First-principles data

PET-OMat-S+D3(BJ) (machine-learned potential) predicts that WMoS₃Se (space group P3m1) (+1.6% isotropic strain within the (0001) plane) has a volume of 19 Å³ per atom.
rigid-ion Morse (force field) gives MgZn₂O₃ (space group P3̄m1) a volume of 9 Å³ per atom.
PET-OMAD-S (machine-learned potential) gives Co₃NiSi₈ (space group R3̄m) a volume of 13 Å³ per atom.
GGA-PBE gives MgZnSSe (space group P3m1) a volume of 23 Å³ per atom.
GGA-PBE gives B-phase VO₂ a volume of 11 Å³ per atom. When it is measured, the volume is 11.42 Å³/atom (diffraction).
PET-OMat-S (machine-learned potential) predicts that TaNbAsP (space group Imm2) has a volume of 17 Å³ per atom.
GGA-PBEsol gives In₂Al₃As₂Sb₃ (space group Cm) a volume of 28 Å³ per atom.
GGA-PBEsol gives Cu₆SnPb (space group Pmm2) a volume of 14 Å³ per atom.
PET-OMAD-S (machine-learned potential) gives In2Ga5AlN8 (space group P3m1) a volume of 12 Å³ per atom.
GGA-PBEsol gives WTiO₄ (space group Cmmm) a volume of 11 Å³ per atom.
PET-MAD-S 1.6 (machine-learned potential) gives CrSi₂ (space group P6₄22) (uniaxial strain ∥ [0001]: +1.2%) a volume of 12 Å³ per atom. Experimentally, unstrained CrSi2 (P6422) has a volume of 12.02 Å³/atom (diffraction).
MACE-MPA-0 (machine-learned potential) predicts that Sr₂TaO₂S₂ (space group Imm2) has a volume of 20 Å³ per atom.
GGA-PBEsol predicts that Gd₂CuO₄ (space group I4/mmm) has a volume of 13 Å³ per atom. In the lab, Gd2CuO4 (I4/mmm) shows a volume of 12.75 Å³/atom (diffraction).
GGA-PBE predicts that PrAlSn (space group I4₁md) (-3% isotropic strain within the (001) plane) has a volume of 26 Å³ per atom.
PBE+U predicts that AlTaO₄ (space group P4̄m2) has a volume of 10 Å³ per atom. Experiment gives AlTaO4 (C2/m) a volume of 11.73 Å³/atom (diffraction).
PBE+U gives Ba5TbV4O15 (space group P1) a volume of 14 Å³ per atom.